Calculated properties

Task: estimate the DFT (r2SCAN) result for RhY2Si (space group Amm2) (remark: metallic, and in good metals electrons carry most of the heat).
Answer: electronic thermal conductivity by Wiedemann Franz at 300 K 9.7 W/(m K), bulk over shear modulus 3.08, longitudinal sound speed 4.70 km/s, transverse sound speed 2.24 km/s, mean sound speed 2.52 km/s, Debye temperature 268 K and minimum lattice thermal conductivity 0.65 W/(m K)

Q: What does hybrid DFT (HSE06) give for NiCdF6 (space group R-3)?
A: The calculated band gap is 3.97 eV.

Task: estimate the r²SCAN shifted to the HSE06 gap result for Ag3Cl2F (space group Cmc21).
Answer: refractive index at long wavelengths 2.01, electronic permittivity 4.04, refractive index at 589 nm 2.08, birefringence at long wavelengths 0.009, birefringence at 589 nm 0.009 and onset of direct absorption at 1 per μm 2.91 eV

Task: estimate the DFT (r2SCAN) result for La2YGa4 (space group Immm).
Answer: absorption of a small sphere in water (400 to 700 nm) 16 μm²/μm³ and absorption of a small sphere in water (700 to 1350 nm) 5.5 μm²/μm³

As measured, SrNbO2N (I4/mcm) has a band gap of 1.8 eV (perovskite, powder, UV-vis diffuse reflectance spectroscopy).
Task: estimate the hybrid DFT (HSE06) result for strontium niobium oxynitride (space group I4/mcm).
Answer: calculated band gap 1.43 eV

Q: What does r²SCAN+U give for ReFeMn2O6 (space group P21/c)?
A: The field gradient Vzz (Re) is -21.5 ×10²¹ V/m², the field gradient's asymmetry (Re) is 0.92, the quadrupole coupling size (Re) is 1009 MHz and the highest NQR line (Re) is 271 MHz.

Task: estimate the DFT (r2SCAN) result for YRh2B2 (space group Fddd).
Answer: plasma frequency 3.89 eV, rms Fermi velocity 4.60 ×10⁵ m/s, resistivity times mean free path 16.0 ×10⁻¹⁶ Ω m², lowest plasma frequency 3.03 eV, highest plasma frequency 5.05 eV and resistivity times mean free path along best axis 9.82 ×10⁻¹⁶ Ω m²

Q: What does DFT (r2SCAN) give for Pt7Ce2Si4 (space group Pnma)?
A: The electrons per atom (filled shells, Ce 5d) is 2.2, the band centre from the Fermi level (filled shells, Ce 5d) is -3.24 eV, the electrons per atom (filled shells, Ce 4f) is 1.2, the band centre from the Fermi level (filled shells, Ce 4f) is -0.42 eV, the electrons per atom (filled shells, Pt 5d) is 8.9 and the band centre from the Fermi level (filled shells, Pt 5d) is -4.08 eV.

Task: estimate the DFT (r2SCAN) result for W2CuCaO8 (space group P-1).
Answer: elastic constant (C44) 45.5 GPa, elastic constant (C55) 62.7 GPa, elastic constant (C66) 60.5 GPa, elastic constant (C14) -13.0 GPa, elastic constant (C15) -10.6 GPa and elastic constant (C16) 0.5 GPa

Q: What does r²SCAN+rVV10 give for Sr3PN (space group Pm-3m)?
A: The electrons per atom (filled shells, P 3p) is 4.8, the band centre from the valence band top (filled shells, P 3p) is -1.69 eV, the electrons per atom (filled shells, N 2p) is 4.9 and the band centre from the valence band top (filled shells, N 2p) is -1.31 eV.

Task: estimate the DFT (r2SCAN) result for Cu4Zr3Mg (space group I4/mmm).
Answer: elastic constant (C11) 162 GPa, elastic constant (C12) 81.5 GPa, elastic constant (C13) 102 GPa, elastic constant (C33) 153 GPa, elastic constant (C44) 41.7 GPa and elastic constant (C66) 17.1 GPa

Task: estimate the r²SCAN+rVV10 shifted to the HSE06 gap result for CeSe2Cl2 (space group C2/m).
Answer: calculated onset above band gap 0.16 eV, onset of direct absorption at 10 per μm 1.61 eV, direct absorption at 589 nm 27 per μm and efficiency of an ideal solar cell 0.5 μm thick by direct absorption 28.5 %